Computed values

Within PBEsol, Ni1 Pd1 (11-20) (space group R-3m, #166) (film thickness 9.4 Å) is found to have a work function φ of 4.46 eV. A neutral Mo-on-V antisite in MoVS2Te2 (space group P3m1) (24-atom cell) was studied in PBE+D3(BJ) (remark: doubtful), where its density of states within about 0.4 eV of the Fermi energy equals 0.345 states/eV per atom and its degree of spin polarisation around E_F equals -21.03 %. Within r²SCAN, Pb1 Sr1 (010) (space group Cmcm, #63) (film thickness 12.4 Å) (remark: doubtful: it includes the strain energy of another functional's geometry) is found to have a specific surface energy of 0.36 J m-2. ordered Sn₀.₂₅Si₀.₂₅Ge₀.₅ (11-20) (space group R3m, #160) (slab thickness 6.2 Å, H-passivated) was studied in PBEsol, where its distance between the slab's top and bottom atomic planes, not counting H equals 4.275 Å and its closest contact distance among atoms other than hydrogen equals 2.390 Å. Within GFN1-xTB (tight binding), Ge is found to have an average volume per atom of 24.4 Å³/atom. Measurements on Ge (Fd-3m) find a volume of 22.63 Å³/atom (298 K, diffraction). Zn substituting for Ga (site 2 of 4) in Ga4SeS3 (space group P1) (1 in 16) was studied in PBE+D3(BJ), where its substitution energy equals 0.83 eV. Within r²SCAN, a neutral Si-on-N antisite (next to 3 Si) in Ge3Si3N8 (space group P-6) (28-atom cell) (remark: doubtful) is found to have a M_tot per cell of 0.499 μ_B and a maximum local spin moment of 0.140 μ_B. GeCSi4 (space group C2221) was studied in LDA (remark: doubtful: the gap is so narrow that the bands may be inverted), where its hole conductivity effective mass (directional harmonic mean) equals 0.341 mₑ. The (100) surface of WCrSi4 (space group Cmmm) (4.4 Å film) was studied in SevenNet-0 (machine-learned potential), where its specific surface energy equals 1.34 J m-2. BaCdPF (space group P4/nmm) was studied in PBE, where its average volume per atom equals 22.9 Å³/atom. ordered In₀.₅Ga₀.₅Se (space group P-3m1, #164) was studied in PET-OMat-S+D3(BJ) (machine-learned potential), where its average volume per atom equals 27.0 Å³/atom. Within MACE-MPA-0 (machine-learned potential), V_Ge[0] in Ge1 Si1 W1 (space group I4mm, #107) (27-atom cell, chemical potentials of the pure elements) is found to have a ΔE_f of 1.41 eV.